trigonal ordered TaSn$_{0.5}$Si$_{0.5}$C$_{2}$ (P3m1) ((1,1) superlattice) was studied in PET-MAD-S 1.6 (machine-learned potential), where its G$_{Hill}$ equals 72.51 GPa, its E$_{Hill}$ equals 191.8 GPa and its ω$_{max}$(Γ) of the simulation cell equals 768.8 cm⁻¹.
Within SevenNet-0 (machine-learned potential), rhombohedral Al1 Ga1 In1 O6 Sc1 (R3) ((1,1) superlattice) is found to have a G$_{Hill}$ of 71.50 GPa, an E$_{Hill}$ of 187.3 GPa, a C$_{11}$ of 307.3 GPa, a C$_{12}$ of 147.2 GPa, a C$_{13}$ of 93.67 GPa and a C$_{33}$ of 227.8 GPa.
orthorhombic C1 Mo1 N1 Ti2 W1 (Pmm2) ((2,2) superlattice) was studied in PET-OMAD-S (machine-learned potential), where its G$_{Hill}$ equals 90.17 GPa, its E$_{Hill}$ equals 236.5 GPa, its Poisson's ratio (Voigt–Reuss–Hill average) equals 0.311, its longitudinal sound speed in the polycrystalline material equals 6.011 km/s, its polycrystalline transverse sound velocity equals 3.145 km/s and its Θ$_{D}$ (elastic) equals 455.1 K.
monoclinic Mg3 S4 Se2 Sn3 (P2/m) ((1,1) superlattice) was studied in MACE-MPA-0 (machine-learned potential), where its G$_{Hill}$ equals 20.92 GPa, its E$_{Hill}$ equals 54.00 GPa, its Poisson's ratio (Voigt–Reuss–Hill average) equals 0.290, its longitudinal sound speed in the polycrystalline material equals 4.088 km/s, its polycrystalline transverse sound velocity equals 2.222 km/s and its Θ$_{D}$ (elastic) equals 258.2 K.
Measurements on HfO2 (P21/c) find a shear modulus of 109.2 GPa (powder, sonic resonance at room temperature). Measurements on HfO2 (monoclinic, P21/c) find a Young's modulus of 240 GPa (298 K). anatase HfO$_{2}$ was studied in DFT (PBEsol), where its G$_{Hill}$ equals 46.45 GPa, its E$_{Hill}$ equals 128.9 GPa, its C$_{11}$ equals 362.5 GPa, its C$_{12}$ equals 105.4 GPa, its C$_{13}$ equals 145.2 GPa and its C$_{33}$ equals 226.1 GPa.
HfZrTi2Si2Ge2 (Pm) (1 + 1 superlattice) was studied in PET-MAD-S 1.6 (machine-learned potential), where its G$_{Hill}$ equals 79.69 GPa, its E$_{Hill}$ equals 197.5 GPa, its ω$_{max}$(Γ) of the simulation cell equals 413.2 cm⁻¹, its Poisson's ratio (Voigt–Reuss–Hill average) equals 0.239, its longitudinal sound speed in the polycrystalline material equals 5.741 km/s and its polycrystalline transverse sound velocity equals 3.361 km/s.
hexagonal C2 Nb1 Si1 (P6$_{3}$mc) was studied in PET-OMAD-S (machine-learned potential), where its G$_{Hill}$ equals 76.50 GPa, its E$_{Hill}$ equals 202.8 GPa, its C$_{11}$ equals 327.3 GPa, its C$_{12}$ equals 116.3 GPa, its C$_{13}$ equals 118.0 GPa and its C$_{33}$ equals 392.9 GPa.
Within EAM (force field), tetragonal ordered Ta$_{2}$Mo$_{0.5}$W$_{0.5}$Co (P4/nmm) ((2,2) superlattice) is found to have a G$_{Hill}$ of 51.74 GPa, an E$_{Hill}$ of 140.8 GPa, a Poisson's ratio (Voigt–Reuss–Hill average) of 0.361, a longitudinal sound speed in the polycrystalline material of 4.029 km/s, a polycrystalline transverse sound velocity of 1.880 km/s and a Θ$_{D}$ (elastic) of 250.6 K.
As measured, GaAs (F-43m) has a Young's modulus of 117 GPa. As measured, GaAs (phase not stated) has a shear modulus of 46.6 GPa (isotropic average). WZ GaAs was studied in DFT (PBEsol), where its G$_{Hill}$ equals 41.01 GPa, its E$_{Hill}$ equals 103.1 GPa, its C$_{11}$ equals 131.2 GPa, its C$_{12}$ equals 47.18 GPa, its C$_{13}$ equals 31.95 GPa and its C$_{33}$ equals 152.3 GPa.
Within DFT (PBEsol), orthorhombic ordered In$_{0.5}$Al$_{0.5}$Sb$_{0.25}$As$_{0.25}$P$_{0.5}$ (Pmm2) ((1,1) superlattice) is found to have a G$_{Hill}$ of 32.11 GPa and an E$_{Hill}$ of 82.64 GPa.
Within PET-OMAD-S (machine-learned potential), trigonal N3 Sc2 Y1 (P$\bar{3}$m1) is found to have a G$_{Hill}$ of 146.3 GPa, an E$_{Hill}$ of 348.1 GPa, a C$_{11}$ of 379.1 GPa, a C$_{12}$ of 94.48 GPa, a C$_{13}$ of 87.11 GPa and a C$_{33}$ of 388.6 GPa.
Within PET-OMat-S (machine-learned potential), orthorhombic Ge1 Pb1 Pd2 (Pmn2$_{1}$) is found to have a G$_{Hill}$ of 26.97 GPa, an E$_{Hill}$ of 73.81 GPa, an ω$_{max}$(Γ) of the simulation cell of 208.1 cm⁻¹, a Poisson's ratio (Voigt–Reuss–Hill average) of 0.368, a longitudinal sound speed in the polycrystalline material of 3.493 km/s and a polycrystalline transverse sound velocity of 1.595 km/s.